Simulation summary

According to PBEsol+SOC, Sc<sub>4</sub>P<sub>2</sub>SbAsO<sub>16</sub> [Immm, No. 71] (+2.4% uniaxial strain along [010]) has a theoretical lowest direct band-gap energy E<sub>dir</sub> of 1.016 eV.

According to HSE06, AgNaI<sub>6</sub> [P-1, No. 2] (+1.5% biaxial strain in the (001) plane) has a theoretical lowest direct band-gap energy E<sub>dir</sub> of 0.892 eV, a strain-induced change in total energy of 0.716 meV atom⁻¹ and an average in-plane stress (σ<sub>xx</sub> + σ<sub>yy</sub>)/2 (tensile > 0) of 0.162 GPa.

At the HSE06+D3 level, TeAsI [P21/m] shows a theoretical lowest direct band-gap energy E<sub>dir</sub> of 1.343 eV and a directionally averaged hole effective mass (harmonic mean) of 0.810 m_e.

At the LMBJ level, Al<sub>2</sub>CaTe<sub>4</sub> [I422, No. 97] shows a theoretical lowest direct band-gap energy E<sub>dir</sub> of 1.894 eV.

At the r2SCAN level, hafnium zirconate [P-4m2, No. 115] (+2.4% biaxial strain in the (001) plane) shows a theoretical lowest direct band-gap energy E<sub>dir</sub> of 4.434 eV.

According to PBEsol, SrBaNH [P6<sub>3</sub>mc, No. 186] has a theoretical lowest direct band-gap energy E<sub>dir</sub> of 1.799 eV.

At the HSE06+D3 level, P<sub>2</sub>Te<sub>2</sub>S [R-3m, No. 166] shows a theoretical lowest direct band-gap energy E<sub>dir</sub> of 1.092 eV.

At the GAM level, Ga<sub>3</sub>InP<sub>4</sub> [P3m1, No. 156] (-3% biaxial strain in the (10-10) plane) shows a theoretical lowest direct band-gap energy E<sub>dir</sub> of 1.043 eV.

At the TASK level, V<sub>2</sub>Li<sub>2</sub>Se<sub>3</sub>S [P3m1, No. 156] shows a theoretical lowest direct band-gap energy E<sub>dir</sub> of 0.406 eV.

At the GW (G0W0@r²SCAN) level, Cd6S2Se3Te [Cm] (-0.8% biaxial strain in the (001) plane) shows a theoretical lowest direct band-gap energy E<sub>dir</sub> of 1.286 eV.

According to PBEsol+D3, InAlSi<sub>2</sub>Te<sub>6</sub> [P312, No. 149] has a theoretical lowest direct band-gap energy E<sub>dir</sub> of 0.653 eV.

At the DD-r²SCANH level, C10H12N2Te4 [P-1] shows a theoretical lowest direct band-gap energy E<sub>dir</sub> of 3.257 eV.

At the HSE06 level, C<sub>10</sub>H<sub>14</sub>O<sub>4</sub>Pt [P-1, No. 2] shows a theoretical lowest direct band-gap energy E<sub>dir</sub> of 3.637 eV.

At the PBE0@PBE level, AlInN<sub>2</sub> [P-4m2, No. 115] (at 2 GPa) shows a theoretical lowest direct band-gap energy E<sub>dir</sub> of 2.897 eV. As measured, Al0.5In0.5N (alloy, wurtzite, P63mc) has an optical gap of 2.56 eV (film, sputtered on sapphire, degenerate n-type 10^20-10^21 cm-3, Burstein-Moss shifted).

According to HSE06, zinc-blende CdS [F-43m] (+2.25% shear strain between [110] and [001]) has a theoretical lowest direct band-gap energy E<sub>dir</sub> of 2.050 eV, a directionally averaged hole effective mass (harmonic mean) of 0.369 m_e, a strain-induced change in total energy of 1.132 meV atom⁻¹ and a shear stress τ of 0.624 GPa. As measured, unstrained CdS (P63mc) has a hole mass of 0.8 m_e (density-of-states). As measured, unstrained CdS (cubic, F-43m) has a band gap of 2.5 eV (direct).

At the GW (G0W0@HSE06) level, Ga<sub>4</sub>PAsSb<sub>2</sub> [I-42m, No. 121] shows a theoretical lowest direct band-gap energy E<sub>dir</sub> of 1.283 eV.

According to HSE06, InGaS3 [P61] has a theoretical lowest direct band-gap energy E<sub>dir</sub> of 3.265 eV. In the lab, it shows a band gap of 2.73 eV (imaging spectroscopic ellipsometry).

According to r2SCAN, PbCd2SeTe2 [P3m1] has a theoretical lowest direct band-gap energy E<sub>dir</sub> of 1.320 eV.

At the HSE06+D3 level, Mo<sub>3</sub>Se<sub>4</sub>Te<sub>2</sub> [P3m1, No. 156] (at 4 GPa) shows a theoretical lowest direct band-gap energy E<sub>dir</sub> of 1.329 eV.

At the HSE06 level, indium(II) selenide [I4/mmm, No. 139] (-2% biaxial strain in the (110) plane) (remark: doubtful) shows a theoretical lowest direct band-gap energy E<sub>dir</sub> of 1.633 eV. When unstrained InSe (hexagonal layered) is measured, the smallest direct gap is 1.4 eV.

According to PBEsol+D3, Ga<sub>2</sub>MgSSe<sub>3</sub> [P1, No. 1] (+1% uniaxial strain along [001]) has a theoretical lowest direct band-gap energy E<sub>dir</sub> of 2.024 eV.

At the vdW-DF3-opt1 level, ZrCdN<sub>2</sub> [P3m1, No. 156] shows a theoretical lowest direct band-gap energy E<sub>dir</sub> of 1.258 eV.

At the HSE06@PBE level, HgPbS<sub>2</sub> [P3m1, No. 156] (at 2 GPa) shows a theoretical lowest direct band-gap energy E<sub>dir</sub> of 1.766 eV.

According to HSE06, Ga<sub>2</sub>Ca<sub>2</sub>O<sub>5</sub> [Ima2, No. 46] (-2% biaxial strain in the (001) plane) has a theoretical lowest direct band-gap energy E<sub>dir</sub> of 4.306 eV.

At the N12-SX level, PbSnTe2 [P4/mmm] shows a theoretical lowest direct band-gap energy E<sub>dir</sub> of 0.387 eV.

According to r2SCAN, SnSeO [P3<sub>1</sub>, No. 144] (+1% biaxial strain in the (0001) plane, other dimensions held) has a theoretical lowest direct band-gap energy E<sub>dir</sub> of 1.709 eV.

At the sX-LDA level, AlIn3Br12 [C2] (+2.4% biaxial strain in the (100) plane, other dimensions held) shows a theoretical lowest direct band-gap energy E<sub>dir</sub> of 3.455 eV.

At the mTASK level, CrIn<sub>2</sub>O<sub>6</sub> [I-42m, No. 121] shows a theoretical lowest direct band-gap energy E<sub>dir</sub> of 2.920 eV.

According to SCAN, CoPSe [P21/c] (at 3 GPa) has a theoretical lowest direct band-gap energy E<sub>dir</sub> of 0.940 eV.

At the N12-SX level, ordered In₀.₅Al₀.₂₅Ga₀.₂₅S [C2, monoclinic] shows a theoretical lowest direct band-gap energy E<sub>dir</sub> of 1.400 eV.

At the HSE06+D3 level, C<sub>7</sub>H<sub>8</sub>N<sub>4</sub>S [P2<sub>1</sub>, No. 4] shows a theoretical lowest direct band-gap energy E<sub>dir</sub> of 3.869 eV.

According to DD-RSH-CAM, carbon bisulfide [Pa-3, No. 205] has a theoretical lowest direct band-gap energy E<sub>dir</sub> of 6.289 eV.